DFT results

half-Heusler NiTiGe, +0.8% uniaxial deformation along [111] by HLE16 → calculated band gap 0.43 eV
AlAuTi [P63/mmc] by HSE → calculated band gap 0.00 eV
C9H4Cl3IO [P-1], P = 1.5 GPa by MN15 → calculated band gap 6.01 eV
Mo2NbTiS8 [P-6m2] by HSE06+D3(BJ) → calculated band gap 0.00 eV
Mg2HgS2Te [Imm2], on the lattice of Cd2HgS2Te by vdW-DF → calculated band gap 1.05 eV
NbVCN [C2/m] by mBEEF → calculated band gap 0.00 eV
K2O [R-3m] by GGA-PBEsol → calculated band gap 0.73 eV
Ta6VCrMn8 [I4/mmm] by HSE12 → calculated band gap 0.00 eV
W2SrSe6 [C2/m] by HSEsol → calculated band gap 0.94 eV
C4H6N2S2Sn [Pmmn], P = 2 GPa by HSE06+D3 → calculated band gap 4.87 eV
Ni2ZrSi2 [I4/mmm], ε_biax = +2% in the (100) plane, all other strains zero by HSE12 → calculated band gap 0.00 eV
SiC2N4 [Pn-3m] by evGW@r2SCAN (remark: doubtful: the step to a band edge, which was taken from another method's bands, may not hold here) → calculated band gap 7.01 eV
Au4Rh [Immm] by rVV10 → calculated band gap 0.00 eV
weberite-type NbLa3O7 [Pnma] by mBEEF → calculated band gap 3.39 eV; vs experiment: NbLa3O7 (phase not stated): band gap 3.9 eV (powder)
NbAs2 [C2/m], biaxial ε_∥ = +1.2%, (001) plane by PBE0 (remark: doubtful) → calculated band gap 0.49 eV; vs experiment: unstrained NbAs2 (C2/m): band gap 0 eV (a metal, no gap)
ReTe2Cl12 [P-1], -1.2% uniaxial deformation along [001] by rev-vdW-DF2 → calculated band gap 0.59 eV
NiMg2SrF8 [P2/m], parallel (FM) spin order by GGA-PBEsol → calculated band gap 1.44 eV
ordered Sr0.5Ca0.5Se2 [P4/mmm] by BEEF-vdW → calculated band gap 0.00 eV
full-Heusler Co2MnGe, biaxial ε_∥ = +3%, (001) plane by DFT-LDA → calculated band gap 0.00 eV; vs experiment: unstrained Co2MnGe (L21 Heusler, Fm-3m): band gap 0 eV (metallic, no gap)
BaIrO2 [Cmcm], +2% biaxial strain in the (010) plane, other dimensions held by HSE → calculated band gap 0.00 eV
Pb2MgSnS4 [R-3m] by DFT-LDA → calculated band gap 0.00 eV
BiBa2KO5 [Immm], biaxial ε_∥ = -1%, (010) plane by DD-RSH-CAM → calculated band gap 4.60 eV
Ba4SiGe3 [Cm], +1.6% uniaxial strain along [010] by r²SCAN → calculated band gap 0.00 eV
LaBiFe2O6 [Pmn21] by GGA-PBEsol → calculated band gap 0.00 eV; vs experiment: LaBiFe2O6 (orthorhombic perovskite, Pnma): band gap 2.17 eV (ceramic, UV-Vis-NIR diffuse reflectance)